First-principles data

Sn5S2Se2Te (space group R3m), +1.2% biaxial strain in the (10-10) plane by r²SCAN → strain energy E_s 1.236 meV/atom, mean in-plane stress σ_∥ (positive = tensile) 0.550 GPa
Cu2Sb-type MnAlGe, -1% biaxial strain in the (110) plane by PBEsol → volume 14.2 Å3/atom; vs expt.: unstrained MnAlGe (P4/nmm): volume 15.15 Å³/atom (diffraction)
Rh2PdZn3 (space group P4/mmm) by r2SCAN+D3(BJ)-ATM → formation enthalpy -0.51 eV/atom
Ba₃Ca₃Se₅S (space group Cm) by r2SCAN-L → volume 30.2 Å3/atom
IrRu₂ (space group Immm) by r²SCAN → electron-phonon mass enhancement parameter λ 0.636, mean free path of electrons at 300 K 5.696 nm
VGeW (space group I4mm) by RPA@r2SCAN → formation enthalpy -0.04 eV/atom
YRh2NiB (space group P4/mmm) by PET-MAD-S 1.6 (machine-learned potential) → lowest optical phonon frequency at Γ (imaginary shown as negative) 73.77 cm⁻¹
CuAgB₂S₂Se₂ (space group C2) by r2SCAN+D4 → volume 16.3 Å3/atom
GeHfO3 (space group P21/m) by LDA → CBM effective mass 0.80 m_0
BaCuZn2 (space group R-3m) by PBEsol → volume 22.6 Å3/atom
RuWO₅ (space group Amm2) by r²SCAN → lowest optical phonon frequency at Γ (imaginary shown as negative) 70.69 cm⁻¹
xenotime-type ScPO₄ by PBEsol → volume 10.4 Å3/atom; vs expt.: volume 10.50 Å³/atom (diffraction)
VPbO₂ (space group R3̄m), +2% uniaxial strain along [11-20], other dimensions held by PBEsol → lowest optical phonon frequency at Γ (imaginary shown as negative) 36.06 cm⁻¹
HfAuIn (space group F4̄3m) by r²SCAN → CBM effective mass 0.36 m_0
MgZr₃N (space group Pmmm), at 12 GPa by OFR2 → mean density of states in a window of roughly ±0.2 eV centred on E_F 0.596 states/eV per atom
AgZn₂InO₄ (space group I4̄2m), -3% uniaxial strain along [110], other dimensions held by HSE06 → calculated E_g 1.19 eV